Simulation summary

HSE06 gives HfSn15H64 (P1) a calculated least direct gap of 4.71 eV and a calculated band gap with spin-orbit coupling of 4.67 eV.

HSE06 gives molybdenum sulfide selenide (P-3m1) a calculated least direct gap of 1.99 eV and a calculated band gap with spin-orbit coupling of 1.21 eV. When MoSeS (P3m1) is measured, the band gap is 1.96 eV (film, 1 layer, 13 K, scanning tunnelling spectroscopy).

HSE06+D3 gives Sb1 Sc1 Te3 (R3m) a calculated least direct gap of 0.77 eV, a calculated band gap with spin-orbit coupling of 0.14 eV, a density of 6.30 g/cm³ and an energy above competing phases of 13 meV/atom.

HSE06 predicts that O4 S1 Te1 (Cc) has a calculated least direct gap of 4.65 eV, a density of 3.97 g/cm³ and an energy above competing phases of 95 meV/atom.

HSE06 gives LaWN3 (C2/c) a calculated least direct gap of 3.44 eV. Experiment gives LaWN3 (R3c) a smallest direct gap of 2.2 eV (powder).

r²SCAN gives Sr3PbMgO6 (R-3c) (no spin) a calculated least direct gap of 1.87 eV.

HSE06 predicts that α-lead tetragermanate has a calculated least direct gap of 5.14 eV and a calculated band gap with spin-orbit coupling of 4.72 eV.

HSE06 gives Ag1 Ba1 Sc1 Te3 (Cmcm) a calculated least direct gap of 1.40 eV and a calculated band gap with spin-orbit coupling of 0.84 eV.